Formula	Space group	System	Method	Result	lab value
TaNb4P5	P-6m2	-	PET-OMat-S (machine-learned potential)	elastic stiffness c44 178.4 GPa	-
Bi1 Ga1 In2 O6	R3, #146	-	MACE-MPA-0 (machine-learned potential)	elastic stiffness c44 49.08 GPa; Poisson's ratio (Voigt–Reuss–Hill average) 0.326; polycrystalline longitudinal elastic wave velocity vl 5.093 km/s; transverse elastic wave velocity in the polycrystal 2.587 km/s; Debye characteristic temperature from elastic data 366.7 K	-
ordered Si0.125Ge0.875	P3m1, #156	-	GGA-PBEsol	elastic stiffness c44 42.19 GPa	-
LiI	P63mc	-	PET-OMAD-S (machine-learned potential)	elastic stiffness c44 3.38 GPa; Poisson's ratio (Voigt–Reuss–Hill average) 0.387; polycrystalline longitudinal elastic wave velocity vl 2.337 km/s; transverse elastic wave velocity in the polycrystal 1.003 km/s; Debye characteristic temperature from elastic data 106.6 K	LiI (Fm-3m): Poisson's ratio = 0.264 (single crystal, 300 K), longitudinal speed of sound = 2.85 km/s (298 K), Debye temperature = 200 K (from the low-temperature heat capacity); LiI (NaCl structure, Fm-3m): transverse speed of sound = 1.609 km/s (polycrystal, derived from elastic constants and density, VRH average)
Al1 In2 Lu1 O6	R3, #146	-	SevenNet-l3i5 (machine-learned potential)	elastic stiffness c44 67.81 GPa; Poisson's ratio (Voigt–Reuss–Hill average) 0.307; polycrystalline longitudinal elastic wave velocity vl 5.886 km/s; transverse elastic wave velocity in the polycrystal 3.107 km/s; Debye characteristic temperature from elastic data 451.5 K	-
bct Si	I4/mmm, #139	-	Tersoff (force field)	elastic stiffness c44 42.68 GPa; Poisson's ratio (Voigt–Reuss–Hill average) 0.309; HV (empirical estimate) 5.901 GPa; polycrystalline longitudinal elastic wave velocity vl 8.030 km/s; transverse elastic wave velocity in the polycrystal 4.223 km/s; Debye characteristic temperature from elastic data 507.3 K	Si (Fd-3m): Vickers hardness = 1100 kgf/mm², longitudinal speed of sound = 9050 m/s, or 9.05 km/s (average value), transverse speed of sound = 5.41 km/s; Si (cubic, Fd-3m): Debye temperature = 645 K (single crystal); Si (diamond, Fd-3m): Poisson's ratio = 0.27 (single crystal, 300 K)
Ir	-	-	r²SCAN+rVV10	elastic stiffness c44 283.8 GPa; Poisson's ratio (Voigt–Reuss–Hill average) 0.241; polycrystalline longitudinal elastic wave velocity vl 5.635 km/s; transverse elastic wave velocity in the polycrystal 3.291 km/s; Debye characteristic temperature from elastic data 448.5 K	C44 = 256 GPa (fcc, 298 K), Poisson's ratio = 0.26, longitudinal speed of sound = 5.38 km/s (298 K), transverse speed of sound = 3042 m/s (polycrystal, 293 K), Debye temperature = 420 K (calorimetric, limit T to 0 K)
Bi1 S1 Sb1 Te2	R3m, #160	-	PET-OMat-S+D3(BJ) (machine-learned potential)	elastic stiffness c44 24.37 GPa	-
ordered Si0.5Ge0.5	P6_3mc, #186	initial symmetry P63mc	Tersoff (force field)	elastic stiffness c44 51.36 GPa	-
ordered In0.5Al1.5O3	R-3, #148	-	MACE-MPA-0 (machine-learned potential)	elastic stiffness c44 88.67 GPa	-
Cd4S3Se	P3m1	-	SevenNet-l3i5 (machine-learned potential)	elastic stiffness c44 13.24 GPa; Poisson's ratio (Voigt–Reuss–Hill average) 0.365; polycrystalline longitudinal elastic wave velocity vl 3.869 km/s; transverse elastic wave velocity in the polycrystal 1.781 km/s; Debye characteristic temperature from elastic data 198.8 K	-
Co3 Cr3 Ge2	P-6m2, #187	-	MACE-MPA-0 (machine-learned potential)	elastic stiffness c44 46.27 GPa	-
Cu2MgSi2O6	R-3	-	MACE-MPA-0 (machine-learned potential)	elastic stiffness c44 1.83 GPa; Poisson's ratio (Voigt–Reuss–Hill average) 0.348	-
Bi2FeScO6	R3	-	MACE-MPA-0 (machine-learned potential)	elastic stiffness c44 36.42 GPa; Poisson's ratio (Voigt–Reuss–Hill average) 0.324; polycrystalline longitudinal elastic wave velocity vl 4.676 km/s; transverse elastic wave velocity in the polycrystal 2.388 km/s; Debye characteristic temperature from elastic data 333.1 K	-
In4GaAl2As7	R3m	-	MACE-MPA-0 (machine-learned potential)	elastic stiffness c44 20.26 GPa	-
Ga3Al2NAs4	R3m	-	MACE-MPA-0 (machine-learned potential)	elastic stiffness c44 26.26 GPa	-